Y₄AsP₂Se (P2/m), ε_biax = -0.75% in the (001) plane by PET-OMat-S (machine-learned potential) -> volume 23 Å³ per atom
ZrWGe₂Si₂ (P4mm) by rev-vdW-DF2 -> density of states within about 0.2 eV of the Fermi level 0.296 states/eV per atom
Hf₃STe₃Se₂ (P1) by BEEF-vdW -> volume 30 Å³ per atom
MgZr₃ (I4/mmm) by HISS -> volume 23 Å³ per atom
Ba₂SrMgZn₂Se₆ (C2/m) by r²SCAN -> lowest optical phonon at the zone centre (negative if imaginary) 50.24 cm⁻¹, mean electronic relative permittivity 5.319, long-wavelength refractive index (mean over directions) 2.306
Cs2LiAg3F6 (C2) by GGA-PBEsol -> volume 17 Å³ per atom
AlZn3 (R-3m), -1.5% biaxial strain in the (0001) plane by r²SCAN -> density of states within about 0.2 eV of the Fermi level 0.283 states/eV per atom
SrCu₂Sn₂ (C2/m) by DFT-LDA -> density of states within about 0.2 eV of the Fermi level 0.411 states/eV per atom
aluminum thiophosphate (I4̄) by HSE06@PBE -> calculated band gap 3.3 eV
chromium disilicide (P4/mmm) by GGA-PBEsol (remark: not the ground state) -> density of states within about 0.2 eV of the Fermi level 0.650 states/eV per atom, mean Fermi velocity 3.003 10⁵ m/s, spin polarisation near the Fermi level -20.55 %, shear modulus (Hill average) 84.33 GPa, Young's modulus (Hill average) 215.1 GPa, elastic constant C11 222.9 GPa [observed: CrSi2 (P6222): shear modulus = 153.3 GPa (single crystal), Young's modulus = 354.6 GPa]
K₂In₂SiGe₃O₁₂ (P1) by GGA-PBEsol (remark: doubtful) -> hole mass (harmonic mean over directions) 4.396 m_e
CaPtGe (Imm2), at 1.5 GPa by r²SCAN -> density of states within about 0.2 eV of the Fermi level 0.336 states/eV per atom
L12 TiRh₃, uniaxial strain ε = +1.5% along [111] by r²SCAN -> lowest optical phonon at the zone centre (negative if imaginary) 161.5 cm⁻¹
Mg₂CoZn₃ (R3̄m) by HSE -> calculated band gap 0.0 eV
Ta₂Hf₅ (I4/mmm) by r²SCAN -> density of states within about 0.2 eV of the Fermi level 1.365 states/eV per atom
Cs₂SI₄Br₂ (I4/mmm) by GGA-PBEsol -> shear modulus (Hill average) 6.10 GPa, Young's modulus (Hill average) 15.67 GPa, elastic constant C11 24.41 GPa, elastic constant C12 5.90 GPa, elastic constant C13 7.65 GPa, elastic constant C33 18.13 GPa
Sc₂NiAl (P4/mmm) by r²SCAN -> resistivity times mean free path, ρλ (in the basal plane) 12.38 10⁻¹⁶ Ω m², resistivity times mean free path, ρλ (along c) 39.39 10⁻¹⁶ Ω m²
NaTlSe2 (R3m) by r²SCAN-L -> calculated band gap 0.3 eV
Ge₃Pb₆C (R3m) by r²SCAN -> density 7.833 g/cm³, mean distance to the nearest neighbour 2.583 Å, lattice constant a 4.385 Å, lattice constant c 56.25 Å, mean distance from the Pb site to its first shell of neighbours 2.787 Å
bismuth trifluoride (Cmcm) by PBEsol+D3(BJ) -> volume 13 Å³ per atom [observed: BiF3 (Fm-3m): volume = 12.10 Å³/atom (295 K, diffraction)]
CaCdO₂ (R3̄m) by DFT-LDA -> lowest optical phonon at the zone centre (negative if imaginary) 136.6 cm⁻¹
Hf₄AuSnN₂ (P6̄m2) by WC -> density of states within about 0.2 eV of the Fermi level 0.373 states/eV per atom
ZrV₂S₂Se₄ (C2) by HISS -> calculated band gap 0.0 eV
K₂Cd₂F₄BrCl (I4mm) by r²SCAN (remark: doubtful) -> hole mass (harmonic mean over directions) 2.590 m_e
ordered TiS₁.₂₅Te₀.₇₅ (P3m1), uniaxial strain ε = +2.4% along [112̄0] by rVV10 -> lowest optical phonon at the zone centre (negative if imaginary) 13.78 cm⁻¹
Bi₂Br₄ICl (Cm) by DFT-LDA -> lowest optical phonon at the zone centre (negative if imaginary) 34.22 cm⁻¹
ScLa₂Y (P4/mmm) by optB88-vdW -> density of states within about 0.2 eV of the Fermi level 1.465 states/eV per atom, mean Fermi velocity 2.791 10⁵ m/s
BaCaZnSe₃ (Cmcm) by GGA-PBEsol -> volume 26 Å³ per atom
Mg2Y3Sc (P4/mmm) by PET-OMAD-S (machine-learned potential) -> shear modulus (Hill average) 16.54 GPa, Young's modulus (Hill average) 43.80 GPa, elastic constant C11 58.42 GPa, elastic constant C12 26.40 GPa, elastic constant C13 39.86 GPa, elastic constant C33 43.52 GPa
MoPt₂ (Immm), ε_biax = -0.8% in the (100) plane by r²SCAN -> calculated band gap 0.0 eV
SrCaZnBiAs (Cmc21) by r²SCAN+D3(BJ)-ATM -> volume 28 Å³ per atom
B20 RuGe, uniaxial strain ε = -1% along [111] by HSE12s -> calculated smallest direct gap 0.719 eV, energy relative to the unstrained cell 1.631 meV/atom, uniaxial stress, positive in tension -3.662 GPa [observed: unstrained RuGe (B20 cubic, P213): band gap = 0.15 eV (ceramic, electrical resistivity)]